DFT results

compound, space group, system, functional, remark, result, expt.
TiSiO4, #65, -, DFT-PBE, -, volume 9 A^3/atom, -
GaAlPSb, R3m, "(11-20) surface, 8.3 Å film", HSE06@PBE, -, calculated band gap 1.5 eV, -
ScSbSeTe2, -, sheet, vdW-DF-cx, -, ionization energy 5.3 eV, -
Be2Co4GaGe, #166, "(11-20) slab, 9.6 Å thick film", DFT-PBEsol, -, vacuum work function 5.0 eV, -
ZrTiCoSi2, I-4m2, "(100) surface, 5.6 Å film", DFT-r2SCAN, doubtful, vacuum work function 4.0 eV, -
ferrite (Fe), -, "(001) slab, 9.9 Å thick film", DFT-PBE, -, mean nearest-neighbor separation 2.441 Å; slab thickness between the outermost nuclei 8.517 Å; shortest interatomic distance 2.432 Å, -
CoCuAl2, Pmn21, "(100) surface, 4.1 Å film", DFT-PBEsol, -, specific surface energy 1.6 J/m^2, -
WSi3C4, #156, "(11-20) slab, 6.2 Å thick film", DFT-PBE, -, mean nearest-neighbor separation 1.839 Å; slab thickness between the outermost nuclei 4.973 Å; shortest interatomic distance 1.762 Å, -
GaAlN2, #156, "(11-20) slab, 4.7 Å thick film", DFT (LDA), -, ionization energy 5.7 eV, -
Ti4GaAl3, #47, "substitutional Zr on the Ti site, site fraction 1/16", DFT-r2SCAN, -, substitution energy E_sub 0.1 eV, -
LaSO, #64, "(110) slab, 10.7 Å thick film", DFT (LDA), -, calculated band gap 1.6 eV, "LaSO (Cmce): optical gap = 2.56 eV (the onset of absorption within the sulphur pairs, at an unstated temperature, by diffuse reflectance, on a powder)"
GeSi2N4, #11, "substitutional Ga on the Ge site, site fraction 1/4", DFT-PBEsol, -, substitution energy E_sub 1.0 eV, -
Hg2AsI, R3m, "(11-20) surface, 6.7 Å film", MACE-MPA-0 (machine-learned potential), -, specific surface energy 0.0 J/m^2, -
Sc4SeS5, -, "neutral missing S atom (site 1 of 5) in a sheet, 30-atom host supercell, chemical potentials taken from the elemental phases", r²SCAN+D3(BJ)-ATM, -, ΔE_f 3.7 eV, -
ScMnSi, P-62m, "As substituting for Si (next to 3 Mn and 6 Sc), 11.1% As", DFT-PBEsol, -, a-axis lattice constant 6.452 Å; cell parameter along the c axis 3.778 Å; average distance from the dopant site to its 9 nearest neighbors 2.671 Å; relative change in mean atomic volume 0.193 %, -
Ga3AlN4, Cm, -, DFT-PBE, -, a-axis lattice constant 11.77 Å; b-axis lattice constant 3.196 Å; cell parameter along the c axis 5.533 Å; volumetric mass density 5.280 g/cm³; mean nearest-neighbor separation 1.937 Å; conventional unit cell angle β 118.0 deg, -
ScTaGa2Si2, #5, -, DFT-PBE, -, DOS within ~0.4 eV of E_F 0.631 states/eV per atom, -
GaAlP2, I-42d, "Si substituting for Al, 1 in 8", DFT-r2SCAN, doubtful: it includes the strain energy of another functional's geometry, substitution energy E_sub 2.0 eV, -
NbW3Se8, #25, "neutral missing Se atom (site 4 of 4), cell size N_atoms = 24", r²SCAN+rVV10, -, DOS within ~0.4 eV of E_F 0.173 states/eV per atom, -
Ba2HfZrO6, P4/mmm, "neutral F interstitial, 30-atom cell", DFT-PBEsol, -, displacement d_max of the most displaced host atom 0.848 Å, -
MoCrSi2, #4, "(001) slab, 14.1 Å thick film", DFT-PBEsol, -, mean nearest-neighbor separation 2.392 Å; slab thickness between the outermost nuclei 12.40 Å; shortest interatomic distance 2.336 Å, -
TaVC2, R-3m, "(11-20) surface, 9.2 Å film", BLYP, doubtful: it includes the strain energy of another functional's geometry, specific surface energy 2.6 J/m^2, -
CePd2Si2, #139, "substitutional Ga on the Si site, doped at 1 in 10, biaxially strained by -1.6% in the (001) plane", DFT-PBEsol, -, DOS within ~0.4 eV of E_F 1.605 states/eV per atom; spin polarization ratio near the Fermi energy 14.93 %; largest single-site spin moment (m_max) 0.198 μ_B, -
orthorhombic AgF2, -, "2D form, 2 layers thick", rev-vdW-DF2, -, DOS within ~0.2 eV of E_F 0.595 states/eV per atom, -